First-principles data

## ordered Mg0.25Zn0.75S [Amm2]
HSE06 results
calculated band gap Eg: 3.60 eV
measured: Mg0.25Zn0.75S (alloy, P63mc): band gap 3.95 eV (film, 300 K, optical transmission)

## Rh3NiGa2 [P-3m1], +1.5% shear strain between [0001] and [11-20]
PBEsol results
remark: doubtful: two programs disagree under PBEsol
spin polarisation in the vicinity of the Fermi level: -21.72 %

## V2Al3 [P4/m]
PBEsol results
bulk modulus B0: 141 GPa

## Ta3Nb4 [I4/mmm], -2.4% biaxial strain in the (001) plane
AM05 results
electronic DOS in a window of about ±0.2 eV centered on the Fermi energy: 1.450 states/eV per atom

## lithium zirconium chloride [R-3]
r²SCAN+D3(BJ)-ATM results
remark: without LO-TO splitting
highest phonon wavenumber at q = 0 (without LO–TO splitting): 351 cm-1

## In4Al2As3Bi3 [P3m1]
PBEsol results
enthalpy of formation: -0.01 eV per atom

## W2CuAl5 [P4/mmm]
r²SCAN results
enthalpy of formation: -0.17 eV per atom

## ScAgCd2 [Fm-3m]
SevenNet-l3i5 (machine-learned potential) results
isotropic shear modulus μ (Hill approximation): 10.88 GPa
Young's modulus E in the Hill approximation: 31.00 GPa
elastic stiffness coefficient c11: 71.01 GPa
elastic stiffness coefficient c12: 67.75 GPa
elastic stiffness coefficient c44: 28.89 GPa
ν (Hill average): 0.425

## Ba3SrAsBiO [Imm2]
r²SCAN+D3(BJ)-ATM results
hole effective mass (harmonic mean over directions): 0.280 mₑ
energy relative to the composition-weighted average of Sr4AsBiO and Ba4AsBiO in their I4mm forms: -11.18 meV atom⁻¹

## RbBrCl2 [R-3m]
r²SCAN results
θD^el: 150.8 K

## ZnScAlSe3Te [P1]
evGW@r²SCAN results
calculated minimum direct band gap: 3.512 eV

## RbNaZnS2 [C2/c], +5.4% shear strain between [010] and [100]
r²SCAN results
lowest zone-center optical phonon frequency (negative if imaginary): 39.59 cm-1
mean high-frequency relative permittivity: 3.721
directionally averaged long-wavelength refractive index: 1.929

## ordered Mg0.75Cd0.25Se0.5Te0.5 [R3m]
PBEsol results
enthalpy of formation: -0.85 eV per atom

## ordered Ta0.25Nb0.75B [Cm]
r²SCAN results
enthalpy of formation: -0.86 eV per atom

## GaB2As3 [P3m1], on the lattice of GaB2P3
SCAN results
electronic DOS in a window of about ±0.2 eV centered on the Fermi energy: 0.070 states/eV per atom

## ordered Mg0.5Zn0.5O [R-3m]
PET-MAD-S 1.6 (machine-learned potential) results
volume: 9.5 A^3/atom

## Y3FeZn2 [P4/mmm]
HSE06 results
remark: doubtful: the cell isn't fully relaxed
calculated band gap Eg: 0.00 eV

## fluorite CdF2 [Fm-3m], -0.75% uniaxial strain along [111]
PBEsol results
remark: doubtful: two programs disagree under PBEsol
direction-averaged lattice contribution to the thermal conductivity at 300 K: 3.781 W/mK
lattice thermal conductivity perpendicular to the c axis at 300 K: 3.762 W/mK
phonon thermal conductivity along the c-axis at 300 K: 3.819 W/mK
average κL at 300 K (isotopically pure): 3.789 W/mK
measured: unstrained CdF2 (Fm-3m): thermal conductivity 4.4 W/(m K) (300 K, steady-state longitudinal heat flow), thermal conductivity 4.3 W/(m K) (300 K)

## AgCuAlGaTe4 [I-4]
PET-OMat-S+D3(BJ) (machine-learned potential) results
enthalpy of formation: -0.22 eV per atom

## rubidium dichloroiodide [P6_3/mmc]
PBEsol+D3(BJ) results
enthalpy of formation: -1.32 eV per atom
measured: RbICl2 (Pnma): formation enthalpy -491.3 kJ/mol (powder, reaction calorimetry with aqueous silver nitrate)

## GaAl3AsP2Sb [Amm2]
r²SCAN results
hole effective mass (harmonic mean over directions): 0.272 mₑ
ω_max(Γ) of the simulation cell: 415.9 cm-1
energy relative to the composition-weighted average of GaAl3As3Sb and GaAl3P3Sb in their Amm2 forms: -2.448 meV atom⁻¹

## ordered Zr1.5Ti0.5PbO2 [Amm2]
r²SCAN results
electronic DOS in a window of about ±0.4 eV centered on the Fermi energy: 0.384 states/eV per atom
spin polarisation in the vicinity of the Fermi level: 29.56 %
ω_max(Γ) of the simulation cell: 607.4 cm-1
largest atomic spin magnetic moment: 1.099 μB
energy relative to the composition-weighted average of Zr2PbO2 and Ti2PbO2 in their I4/mmm forms: -7.181 meV atom⁻¹

## Sr2NF [Fd-3m]
LDA results
enthalpy of formation: -2.39 eV per atom

## Ca2YCu3 [P4/mmm]
r²SCAN results
enthalpy of formation: -0.08 eV per atom

## BaPd2Cu3 [P6/mmm]
LDA results
volume: 16.6 A^3/atom

## titanium disulfide [P6_3mc], +1.6% biaxial strain in the (0001) plane
r²SCAN+D3(BJ) results
energy relative to the unstrained structure: 5.399 meV atom⁻¹
mean in-plane stress σ∥ (positive = tensile): 2.735 GPa

## ordered Hf0.5Zr1.5NiGa3 [R3m]
SevenNet-0 (machine-learned potential) results
volume: 16.2 A^3/atom

## Ni4Au [R-3m], at 6 GPa
PBEsol results
remark: without LO-TO splitting
highest phonon wavenumber at q = 0 (without LO–TO splitting): 311 cm-1

## cubic VFeSb, +1% uniaxial strain along [001]
WC results
volume: 15.7 A^3/atom

## GaGe2P [I-42d]
HSE06 results
CBM effective mass: 0.15 mₑ

## FeCo3Ga4 [P4/mmm]
HISS results
remark: doubtful
electronic DOS in a window of about ±0.2 eV centered on the Fermi energy: 0.201 states/eV per atom
spin polarisation in the vicinity of the Fermi level: -18.04 %

## lithium oxide [P4_2/mnm], -1.5% uniaxial strain along [100]
PBEsol+D3(BJ) results
calculated band gap Eg: 3.60 eV
measured: unstrained Li2O (Fm-3m): band gap 8.0 eV